Simulation summary

When HoB2 (P6/mmm) is measured, a = 3.281, c = 3.813 Å (AlB2 type, polycrystal, X-ray diffraction). Within AM05, AlB2-type holmium diboride is found to have an a-axis length of 3.255 Å and a cell parameter along the c axis of 3.790 Å. Experiment gives Ni3Sn4 (C2/m) a volume of 17.86 Å³/atom (diffraction). Ni3Sn4 [C2/m] was studied in vdW-DF3-opt2, where its volume equals 17.9 Å^3/atom. Experimentally, EuVO4 (I41/amd) has a = 7.241, c = 6.368 Å (zircon, 300 K, powder XRD). EuVO4 [I41/amd] was studied in PBE, where its a-axis length equals 7.339 Å and its cell parameter along the c axis equals 6.412 Å. bismuth oxyselenide (Bi2O2Se) [I4/mmm] was studied in B3LYP (remark: of the electrons alone, at long wavelengths), where its refractive index equals 3.21 and its n_max − n_min equals 0.368.